We ran DFT-HSE06 on Ta4ZrNbW2Co4 (Amm2) (+0.75% biaxial strain in the (001) plane) and found that its volume is 15.2 Å³/atom.
We ran MACE-MPA-0 (machine-learned potential) on CuGe₂Zr (#129) and found that its volume is 16.8 Å³/atom.
When AsLaRh (#109) ((001) biaxial strain, ε = -0.75%) is calculated with DFT-HSE06, the volume is 21.6 Å³/atom. Experimentally, unstrained AsLaRh (I41md) has a volume of 21.84 Å³/atom (diffraction).
When Hf₂P₆Sc₃Zr (#12) is calculated with DFT-HSE06, the volume is 18.2 Å³/atom.
We ran MS1 on CdCs₂S₂ (#72) and found that its volume is 36.1 Å³/atom.
We ran TM on IrPt (#166) and found that its volume is 14.5 Å³/atom.
When AlZr2Sn (I4/mmm) is calculated with MACE-MPA-0 (machine-learned potential), the volume is 20.9 Å³/atom.
We ran r²SCAN+D3(BJ)-ATM+SOC on BeCdTe₄Zn₂ (#160) and found that its volume is 28.3 Å³/atom.